First-principles data

| crystal | space group | system | functional | remark | result | experiment |
|---|---|---|---|---|---|---|
| Ga$_{3}$Al$_{2}$PAs$_{4}$ | R3m, #160 | +2% uniaxial strain along [0001] | HSE06 | - | calculated band gap 1.58 eV | - |
| CdMgS$_{2}$ | R3m, #160 | - | PET-OMAD-S (machine-learned potential) | - | volume 23.6 Å³ per atom | - |
| ScLaBiFeO$_{6}$ | R3, #146 | +0.8% biaxial strain in the (0001) plane | PBEsol | - | lattice constant a 5.702 Å; lattice constant c 13.71 Å; density 7.028 g/cm³; mean distance to the nearest neighbour 2.080 Å; shortest distance from O to its first shell of neighbours 1.948 Å; longest distance from O to its first shell of neighbours 2.389 Å | - |
| Mn$_{2}$STe | Pm, #6 | +0.75% uniaxial strain along [100] | HSE06 | - | calculated band gap 1.20 eV | - |
| TaMnNiAl | F$\bar{4}$3m, #216 | on the lattice of TaMnIrAl | LDA | - | mean distance to the nearest neighbour 2.602 Å; mean distance from the Ni site to its 8 nearest neighbours 2.602 Å | - |
| AlB$_{2}$N$_{3}$ | R32, #155 | at 2 GPa | rVV10 | - | change in volume -5.423 % | - |
| NaO$_{3}$F | P2$_{1}$3, #198 | - | PBEsol | without LO-TO splitting | highest zone-center phonon 1094 cm⁻¹ | - |
| perovskite MgGeO3 | Pnma | -3% uniaxial strain along [001] | HSE06@PBE | - | calculated smallest direct gap 4.873 eV | unstrained MgGeO3 (Pbca): optical gap 5.68 eV (polycrystal, 295 K, diffuse reflectance) |
| Rb$_{6}$PAs | P$\bar{6}$m2, #187 | - | PET-OMat-S (machine-learned potential) | - | formation energy -0.20 eV per atom | - |
| TiSnS$_{2}$Se$_{2}$ | P3m1, #156 | -3% biaxial strain in the (0001) plane | PBE+D3(BJ) | - | lattice constant a 3.498 Å; lattice constant c 11.96 Å; density 5.093 g/cm³; mean distance to the nearest neighbour 2.522 Å; shortest distance from S to its first shell of neighbours 2.414 Å; longest distance from S to its first shell of neighbours 2.541 Å | - |
| Sb2Te3 | C2/c | at 2 GPa | RPBE+D3 | doubtful: it includes the strain energy of another functional's geometry | enthalpy relative to the R-3m structure 107.5 meV/atom | - |
| InAlPCl | R3m, #160 | - | vdW-DF-cx | - | lowest optical phonon at the zone centre (negative if imaginary) 17.05 cm⁻¹ | - |
| Ba$_{2}$LaTaO$_{6}$ | R$\bar{3}$, #148 | - | PBE | - | density 6.921 g/cm³; mean distance to the nearest neighbour 2.203 Å; lattice constant a 6.200 Å; lattice constant c 14.93 Å; mean distance from the La site to its 6 nearest neighbours 2.401 Å | - |
| cubic trivanadium silicide | - | +1% biaxial strain in the (001) plane | r2SCAN | doubtful: the average over energy may be far from the value at the Fermi level itself, and can even change the other way | density of states within about 0.2 eV of the Fermi level 1.309 states/eV per atom | - |
| MnPS$_{3}$ (manganese phosphorus trisulfide) | - | 2D form | optB86b-vdW | not the ground state | largest spin moment on one atom 4.018 μB | - |
| InZnSiN$_{3}$ | Cc, #9 | +1.2% biaxial strain in the (001) plane | PBEsol | - | volume 12.0 Å³ per atom | - |
| SeS (selenium monosulfide) | P2, #3 | - | PBE+D3(BJ) | doubtful | lattice constant b 4.089 Å; lattice constant c 7.271 Å; shortest distance from S to its first shell of neighbours 2.089 Å | - |
| SrHfO3 | R3m | - | SCAN | doubtful: it includes the strain energy of another functional's geometry | energy relative to the P4mm structure -0.03 meV/atom | - |
| Na$_{2}$BaNCl | P4/mmm, #123 | - | PBEsol | - | elastic constant C33 72.48 GPa; elastic constant C44 16.45 GPa | - |
| HfZrGe$_{2}$O$_{8}$ | I$\bar{4}$, #82 | -1.5% biaxial strain in the (001) plane | PBEsol | - | strain normal to the (001) plane 1.305 % | - |
| TiO2-II | Pbcn | -2.4% biaxial strain in the (010) plane | Buckingham (force field) | - | volume 9.8 Å³ per atom | unstrained TiO2 (P42/mnm): volume 10.41 Å³/atom (diffraction) |
| MgZnO$_{2}$ | P4/mmm, #123 | -0.75% biaxial strain in the (001) plane | PBEsol | - | calculated band gap 1.61 eV | Mg0.5Zn0.5O (alloy): band gap 4.5 eV (film) |
| NaLiTaNbO$_{6}$ | R3, #146 | -0.5% uniaxial strain along [1-100] | RPBE | - | electron effective mass 1.35 electron masses | - |
| Ta$_{2}$Ru$_{2}$Ni$_{3}$Si$_{8}$ | R3m, #160 | - | MACE-MPA-0 (machine-learned potential) | without LO-TO splitting | highest zone-center phonon 343 cm⁻¹ | - |
| PbCP$_{2}$H$_{5}$I$_{3}$ | Amm2, #38 | - | r2SCAN | - | calculated smallest direct gap 1.654 eV | - |
| InGaO$_{3}$ | C2/m, #12 | at 16 GPa | r2SCAN | - | electron effective mass 0.24 electron masses | - |
| LiGdGe2O6 | C2/c, No. 15 | - | PBE+U | - | largest spin moment on one atom 6.840 μB | - |
| LiZnFeF$_{6}$ | P$\bar{3}$1c, #163 | - | PBE+U | - | lattice constant a 5.077 Å; lattice constant c 9.081 Å | - |
| TiGeSiO6 | P2 | -3% biaxial strain in the (001) plane | PBEsol | doubtful | hole mass (harmonic mean over directions) 2.515 m_e | - |
| Y2Te3 | - | sheet | PBE | - | mean distance to the nearest neighbour 3.035 Å; height between the outermost atoms 7.173 Å; lattice constant a 4.391 Å; mean distance from the Te site to its first shell of neighbours 3.110 Å | - |
| SiSn | P$\bar{3}$m1, #164 | - | GFN1-xTB (tight binding) | - | shear modulus (Hill average) 16.50 GPa; Young's modulus (Hill average) 45.06 GPa; elastic constant C11 74.69 GPa; elastic constant C12 39.36 GPa; elastic constant C13 41.25 GPa; elastic constant C33 120.0 GPa | - |
| LiCrOS | P3m1, #156 | - | PET-OMat-S (machine-learned potential) | not the ground state; without LO-TO splitting | highest zone-center phonon 494 cm⁻¹ | - |